When the (0 1 0) surface plane of Pt-Cu compound PtCu2 in P21/m (t_film = 5.4 Å) is calculated with r2SCAN meta-GGA, the density of states within about 0.2 eV of the Fermi energy is 0.418 states/eV per atom.
We ran SevenNet-l3i5 (machine-learned potential) on a neutral zinc-on-cadmium antisite defect (Zn_Cd) in beryllium cadmium zinc sulfide BeCdZn2S4 in P3m1 (vs. pure elements, 32 atoms/cell) and found that its formation energy E_f is -0.57 eV.
We ran r²SCAN+D3(BJ) on W2SSe3 in C2/m and found that its average layer spacing d_avg is 6.467 angstrom.
When FeB in Pnma is calculated with DFT (PBEsol), the cell length a is 5.318 angstrom, the lattice constant b is 2.939 angstrom, the cell length c is 3.958 angstrom, the D_calc is 7.156 g/cc, the average nearest-neighbour interatomic distance is 1.955 angstrom and the mean Fe–neighbor distance (7 nearest neighbors) is 2.120 angstrom. Measurements on it find a = 5.502, b = 2.948, c = 4.06 Å (300 K, diffraction, on the paper's own axes) and a density of 6.71 g/cm³ (X-ray density).
When a substitutional aluminum impurity at the germanium site (Al_Ge) (next to 3 Ir and 6 Pd) in iridium palladium germanide IrPdGe in P31m (on 1 of 9 sublattice sites) is calculated with DFT (PBE), the cell length a is 6.487 angstrom, the cell length c is 3.810 angstrom, the average distance from the impurity site to the 9 nearest atoms is 2.598 angstrom and the volumetric strain based on volume per atom is -0.170 %.
When In2GaPAs2 in Imm2 is calculated with DFT (PBE) (remark: doubtful), the elastic Debye temperature θ_D is 275.4 K.
We ran DFT-LDA on the magnesium mercury zinc telluride Mg2Hg3ZnTe6 in Cm and found that its harmonic average of the effective mass of holes over crystal directions is 0.110 m_e.
We ran rVV10 on a neutral S interstitial in Mo2SBr2 in Cmcm (30-atom cell, from the pure elements) and found that its formation energy E_f is 0.87 eV.
When γ′-Ni3Al in Pm-3m is calculated with DFT (PBEsol), the formation energy per atom is -0.44 eV per atom. Experimentally, Ni3Al (Pm-3m) has a formation enthalpy of -153 kJ/mol, or -0.397 eV/atom (298 K, Knudsen effusion mass spectrometry).
When rutile GeO2(1 1 0) surface (t_film = 12.5 Å) is calculated with PBE+D3(BJ), the IP is 7.78 eV.
We ran PET-OMAD-S (machine-learned potential) on the tungsten arsenide WAs in I41md and found that its average volume per atom is 16.0 Å³/atom.
When Ga2NP(11-20) surface in R3m (t_film = 7.0 Å) is calculated with optB88-vdW (remark: doubtful: it includes the strain energy of another functional's geometry), the surface energy per unit area is 0.63 J m⁻².